First-principles data

According to PBEsol, tetragonal FePdCo2 [I4/mmm] has a computed band gap of 0.00 eV.

At the HSE06@PBE level, trigonal ordered Cd0.25Zn0.75O [P3m1] shows a computed band gap of 1.72 eV. Experimentally, Cd0.25Zn0.75O (alloy, P63mc) has a band gap of 2.46 eV (film, near-band-edge luminescence).

At the LDA level, zinc-blende ZnS [F-43m] (-2% uniaxial deformation along [111]) shows an energy relative to the unstrained cell of 3.360 meV/atom.

At the PBEsol level, hexagonal ordered CoCuIn0.5Al0.5 [P-6m2] shows a magnetic moment of 0.32 μB per atom.

At the PBE level, Zr2TiSe6 [P-3m1] shows a density of 5.998 g/cm³, a mean distance to the nearest neighbour of 2.656 Å, a lattice constant a of 4.960 Å, a lattice constant c of 9.149 Å and a mean distance from the Se site to its first shell of neighbours of 3.068 Å.

According to r2SCAN, NaLaZr2O6 [Amm2] has a hole mass (harmonic mean over directions) of 1.476 m_e.

At the PBEsol level, InAs (applied [001]–[110] shear of +2.25%) (remark: without LO-TO splitting) shows a highest zone-center phonon of 210 cm⁻¹. When unstrained InAs (F-43m) is measured, the highest zone-centre phonon is 214.8 cm⁻¹.

At the PBE+U level, monoclinic CaCr2Ga2O7 [C2/c] shows a largest spin moment on one atom of 2.940 μB.

According to PBE, hexagonal Ti3C2Cr [P63/mmc] has a magnetic moment of 0.33 μB per atom.

At the HSE06@PBE level, orthorhombic YAlO3 [Pnma] (remark: doubtful: the k-points may have missed a band edge, or a crossing of bands) shows a computed band gap of 7.70 eV.

According to PBE+D3, orthorhombic Cu6SnSb [Pmm2] has a volume of 14.0 Å³ per atom.

At the LDA (VWN) level, cubic HfScAuGa [F-43m] shows a density of states within about 0.2 eV of the Fermi level of 1.270 states/eV per atom and a mean Fermi velocity of 2.040 10⁵ m/s.

At the PBE+D3(BJ) level, Bi3SbTe6 [R3m] (-1% biaxial strain in the (0001) plane) shows a volume of 32.7 Å³ per atom.

According to PBEsol, NaLaTiTaO6 [F-43m] has a density of 6.662 g/cm³, a mean distance to the nearest neighbour of 2.119 Å, a lattice constant a of 7.858 Å and a mean distance from the Ti site to its 6 nearest neighbours of 1.951 Å.

According to LDA, monoclinic GaAl2N3 [Pm] (+1% uniaxial deformation along [010]) has a computed smallest direct gap of 3.039 eV. In experiments on GaAl2N3 (alloy, P63mc), the band gap is 4.87 eV (film, optical transmittance and reflectance).

According to PBE, rhombohedral Sn3Si4Ge7 [R3m] (+1.6% equibiaxial strain in (0001)) has an energy relative to the unstrained cell of 5.076 meV/atom and a mean in-plane stress, positive in tension of 2.041 GPa.

According to r2SCAN+D3(BJ), rhombohedral NbVCSi [R3m] has a density of states within about 0.2 eV of the Fermi level of 0.902 states/eV per atom and a mean Fermi velocity of 3.527 10⁵ m/s.

At the PET-MAD-S 1.6 (machine-learned potential) level, a sheet of ordered Sn0.5Ge0.5Sb2Te4 (-1% uniaxial strain along the shortest lattice vector) shows an energy relative to the unstrained cell of 0.452 meV/atom and a uniaxial stress, positive in tension of -0.631 N/m.

At the r2SCAN+D3(BJ) level, a sheet of Ga3Se2S (remark: doubtful) shows a hole mass (harmonic mean over directions) of 2.947 m_e.

According to PBEsol, anatase (TiO2) (+2% equibiaxial strain in (001)) has a lowest optical phonon at the zone centre (negative if imaginary) of 88.42 cm⁻¹.

At the LDA level, trigonal HfSeTe [P3m1] shows a formation energy of -1.09 eV per atom.

According to PBE, trigonal VSiC2 [P3m1] (constrained to the NbSiC2 lattice) has a density of states within about 0.4 eV of the Fermi level of 0.543 states/eV per atom, a spin polarisation near the Fermi level of 23.15 % and a largest spin moment on one atom of 0.719 μB.

At the LAK level, gamma-MoC [P-6m2] shows a density of states within about 0.2 eV of the Fermi level of 0.193 states/eV per atom, a mean Fermi velocity of 5.631 10⁵ m/s, a Drude plasma energy (mean over directions) of 3.935 eV, a Drude plasma energy (in the basal plane) of 4.123 eV, a Drude plasma energy (along c) of 3.530 eV and a resistivity times mean free path, ρλ (mean over directions) of 18.71 10⁻¹⁶ Ω m².

According to HSE06@PBE, GaB2N2P [Cm] (at 10 GPa) has a computed smallest direct gap of 1.983 eV.